chalcocyanite (CuSO4): theory against experiment

### Cohesive energy
| source | value | notes |
|---|---|---|
| DFT (r2SCAN) | 4.25 eV/atom | calculated |
| r2SCAN+rVV10 | 4.37 eV/atom | calculated |
| experiment | 2385.2 kJ/mol, or 4.1201 eV per atom | 298.15 K, atomisation enthalpy at 298 K |

### Highest zone-center phonon (calculated without LO-TO splitting)
| source | value | notes |
|---|---|---|
| DFT (r2SCAN) | 1194 cm⁻¹ | calculated |
| experiment | 1195 cm⁻¹ | powder, Raman |

### Formation energy
| source | value | notes |
|---|---|---|
| DFT (LDA) | -1.353 eV/atom | calculated |
| vdW-DF2 | -1.069 eV/atom | calculated |
| r2SCANh | -1.277 eV/atom | calculated |
| r2SCAN+U | -1.33 eV/atom | calculated |
| DFT (r2SCAN) | -1.219 eV/atom | calculated |
| revPBE+D3 | -0.93 eV/atom | calculated |
| MACE-MPA-0 (machine-learned potential) | -1.222 eV/atom | calculated |
| r2SCAN+U+rVV10 | -1.319 eV/atom | calculated |
| rev-vdW-DF2 | -1.109 eV/atom | calculated |
| DFT (PBE) | -1.026 eV/atom | calculated |
| BLYP | -0.976 eV/atom | calculated |
| PBE0 | -1.214 eV/atom | calculated |
| MACE-MPA-0 (a learned potential that was trained on PBE), at its own relaxed structure and not DFT's | -0.983 eV/atom | calculated |
| hybrid DFT (HSE06) | -1.209 eV/atom | calculated |
| experiment | -771.4 kJ/mol, or -1.333 eV/atom | formation enthalpy, 298 K |

### Static dielectric constant
| source | value | notes |
|---|---|---|
| r2SCAN+D4, with HSE06's ε∞ | 7.07 | calculated |
| r2SCAN+D3, with HSE06's ε∞ | 7.09 | calculated |
| PBE+D3 | 11.8 | calculated |
| revPBE+D3 | 11.6 | calculated |
| BLYP | 12.1 | calculated |
| HSE06+D3 | 7.19 | calculated |
| r2SCAN and HSE06 | 7.23 | calculated |
| r2SCAN+U, with HSE06's ε∞ | 7.44 | calculated |
| r2SCAN+rVV10, with HSE06's ε∞ | 7.04 | calculated |
| DFT (PBEsol) | 12.8 | calculated |
| DFT (PBE) | 11.9 | calculated |
| DFT (LDA) | 15.9 | calculated |
| r2SCAN, with HSE06's ε∞ | 7.23 | calculated |
| PBE0 | 7.62 | calculated |
| experiment | 10.3 | 293 K, anhydrous |
| experiment | 10.31 | 291 K, at 63 MHz, powder value converted to compact solid, high-frequency powder measurement |

### Volume
| source | value | notes |
|---|---|---|
| BLYP | 12.81 Å³/atom | calculated |
| DFT (PBEsol) | 11.4 Å³/atom | calculated |
| r2SCAN+rVV10 | 11.12 Å³/atom | calculated |
| hybrid DFT (HSE06) | 11.62 Å³/atom | calculated |
| DFT (r2SCAN) | 11.36 Å³/atom | calculated |
| HSE06+D3 | 11.23 Å³/atom | calculated |
| r2SCAN+D4 | 11.19 Å³/atom | calculated |
| optB88-vdW | 11.55 Å³/atom | calculated |
| PBE0 | 11.59 Å³/atom | calculated |
| r2SCAN+U+rVV10 | 11.1 Å³/atom | calculated |
| vdW-DF-cx | 11.38 Å³/atom | calculated |
| PET-OMATPES (a learned potential that was trained on r2SCAN), at its own relaxed structure and not DFT's | 11.22 Å³/atom | calculated |
| DFT (LDA) | 10.79 Å³/atom | calculated |
| vdW-DF3-opt2 | 11.42 Å³/atom | calculated |
| experiment | 11.30 Å³/atom | diffraction |

### Density
| source | value | notes |
|---|---|---|
| DFT (r2SCAN) | 3.89 g/cm³ | calculated |
| DFT (PBEsol) | 3.925 g/cm³ | calculated |
| r2SCANh | 3.92 g/cm³ | calculated |
| r2SCAN+rVV10 | 3.97 g/cm³ | calculated |
| r2SCAN+U+rVV10 | 3.98 g/cm³ | calculated |
| r2SCAN+U | 3.9 g/cm³ | calculated |
| experiment | 3.902 g/cm³ | chalcocyanite, synthetic, from X-ray cell |
| experiment | 3.89 g/cm³ | chalcocyanite, calculated from the cell, X-ray cell |